tetragonal Rb2ClBr (P4/mmm, #123) (-1.5% (001) biaxial strain) was studied in HSE06@PBE, where its calculated minimum vertical band gap equals 5.345 eV.
Within GGA-PBEsol, trigonal ScInN2 (P3m1, #156) (+1.5% (0001) biaxial strain) is found to have a calculated minimum vertical band gap of 1.406 eV.
trigonal In6GaAlN8 (P3m1, #156) was studied in PBE+D4, where its calculated minimum vertical band gap equals 0.388 eV.
Ga2AlAs2Sb (P3m1) was studied in PBE0, where its calculated minimum vertical band gap equals 1.049 eV.
Within r²SCAN, monoclinic CdScS2Cl (P2/m, #10) is found to have a calculated minimum vertical band gap of 1.647 eV.
Within GGA-PBEsol, SrTiO3 (P4mm) is found to have a calculated minimum vertical band gap of 2.283 eV. When SrTiO3 (cubic perovskite, Pm-3m) is measured, the smallest direct gap is 3.75 eV.
trigonal YGaN2 (P3m1, #156) was studied in GW (G0W0@PBEsol), where its calculated minimum vertical band gap equals 1.960 eV.
Within GGA-PBEsol, cubic CsCdCl3 (Pm-3m, #221) is found to have a calculated minimum vertical band gap of 2.239 eV. Measurements on CsCdCl3 (P63/mmc) find an optical gap of 4.75 eV (optical absorption).
RbLaS2 (R-3m) (-2% biaxial strain in the (0001) plane) was studied in HSE06@PBE, where its calculated minimum vertical band gap equals 3.705 eV.
Within GW (G0W0@PBE), rhombohedral KNaI2 (R-3m, #166) (-3% (0001) biaxial strain) is found to have a calculated minimum vertical band gap of 5.889 eV.
Pb2SSe (R-3m) was studied in TPSS, where its calculated minimum vertical band gap equals 0.437 eV. When PbS0.5Se0.5 (alloy, Fm-3m) is measured, the band gap is 0.33 eV (300 K).
Within GGA-PBEsol, rhombohedral ZnSiN2 (R3m, #160) is found to have a calculated minimum vertical band gap of 0.702 eV.
hexagonal MgGa2SiO6 (P-6m2, #187) (at a pressure of 3 GPa) was studied in GGA-PBE, where its calculated minimum vertical band gap equals 0.824 eV.
Within DFT-LDA, trigonal In2Al3BN6 (P3m1, #156) is found to have a calculated minimum vertical band gap of 0.425 eV.
TiSi2O6 (C2) (+2% uniaxial strain along [010], other dimensions held) was studied in B3LYP, where its calculated minimum vertical band gap equals 6.437 eV.
tetragonal SnCdO2 (P4/nmm, #129) was studied in DFT-LDA, where its calculated minimum vertical band gap equals 1.342 eV.
Within HSEsol, orthorhombic Ba3Ti2SnO9 (Cmmm, #65) is found to have a calculated minimum vertical band gap of 3.841 eV.
orthorhombic Ag2Ga2TeSe3 (Fmm2, #42) was studied in r²SCAN, where its calculated minimum vertical band gap equals 0.147 eV.
Within GW (G0W0@PBE), ZnSe is found to have a calculated minimum vertical band gap of 2.350 eV. Experimentally, ZnSe (F-43m) has a band gap of 2.58 eV (298 K).
Within HSE, hexagonal Li8GeO6 (P63cm, #185) is found to have a calculated minimum vertical band gap of 5.710 eV.
Within HSE06+D3(BJ), InP is found to have a calculated minimum vertical band gap of 1.212 eV. When it is measured, the band gap is 1.34 eV (zincblende, 300 K, direct).
Within r²SCAN, monoclinic Mg2GeSiN4 (Pc, #7) (uniaxial strain ε = +2.25% along [100]) is found to have a calculated minimum vertical band gap of 4.382 eV.
Within MS2, monoclinic SnPtSe4 (P2/c, #13) (uniaxial strain ε = -2.4% along [010]) is found to have a calculated minimum vertical band gap of 0.363 eV.
tetragonal BiCuSeO (P4/nmm, #129) (at a pressure of 4 GPa) was studied in DFT-LDA, where its calculated minimum vertical band gap equals 0.586 eV.